First-principles data

NiCo3Rh2Ti2 (space group Fmmm, orthorhombic) (+2.4% strain along [001], no Poisson relaxation) was studied in WC, where its DOS near EF (about ±0.2 eV) equals 1.196 states/eV per atom.
Within DD-RSH-CAM, ZrCs2Br5I (space group I4mm, tetragonal) ((100) plane strained biaxially by -1.6%) is found to have a calculated minimum direct band gap of 4.612 eV.
Within BEEF-vdW, TiSiC2 (space group P-4m2, tetragonal) is found to have a heat of formation of -0.09 eV per atom.
Within WC, Rb4I3BrF4 (space group Amm2, orthorhombic) (+1% axial strain in the [001] direction) is found to have an atomic volume of 28.0 Å³/atom.
Within BEEF-vdW, Ti2As (space group P-62m, hexagonal) is found to have a heat of formation of -0.78 eV per atom.
Within TASK, Al4TeS3 (space group Cm, monoclinic) (remark: doubtful) is found to have an orientationally averaged effective hole mass (harmonic average) of 0.481 m0.
Within PET-OMat-S (machine-learned potential), CsCl-type TlLa (space group Pm-3m, cubic) is found to have an atomic volume of 31.8 Å³/atom. Experimentally, TlLa (Pm-3m) has a volume of 30.49 Å³/atom (diffraction).
ZrSrO2S (space group P4mm, tetragonal) was studied in WC, where its orientationally averaged effective hole mass (harmonic average) equals 1.001 m0.
TiCo2Nb (space group Fm-3m, cubic) was studied in HSE03, where its stiffness matrix element C44 equals 98.14 GPa, its largest local magnetic moment (spin contribution) equals 1.821 Bohr magnetons, its Hill-averaged Poisson ratio equals 0.284, its speed of sound (longitudinal, polycrystalline) equals 6.074 km s⁻¹, its polycrystalline transverse sound velocity equals 3.334 km s⁻¹ and its Debye temperature from elastic constants equals 456.1 K.
Within PBEsol, ZnBaOTe (space group Cmcm, orthorhombic) (remark: doubtful) is found to have an electron effective mass m* of 0.20 m0.
Within HSE06, AlBP2 (space group P-4m2, tetragonal) ((001) plane strained biaxially by -1%) is found to have a calculated bandgap energy of 1.25 eV.
As4SOSe4 (space group Cm, monoclinic) was studied in HSE06+D3(BJ), where its highest phonon frequency at q = 0 for the cell used in the calculation equals 662.7 cm^-1.